Computed values

CsRbPdCl4 (Pmmm)
functional: r²SCAN
V/N: 35.2 Å3/atom

Mg3ZnTe4 (Pmm2)
functional: WC
V/N: 32.1 Å3/atom

rock-salt scandium arsenide (Fm-3m)
functional: LDA
V/N: 19.2 Å3/atom
measured: volume 20.39 Å³/atom (diffraction)

Lu2AsBi (R-3m)
functional: OFR2
V/N: 25.4 Å3/atom

La2InGa (P4/mmm)
functional: HSE06
V/N: 28.9 Å3/atom

Zr6SnSi (Pm-3)
functional: r2SCAN+SOC
V/N: 21.2 Å3/atom

CrB-type vanadium monoboride, +2.4% (100) biaxial strain
functional: HSE06
V/N: 9.1 Å3/atom
measured: unstrained VB (Cmcm): volume 9.16 Å³/atom (295 K, diffraction)

Ti4MoCo3 (P4/mmm)
functional: HSE12
V/N: 13.5 Å3/atom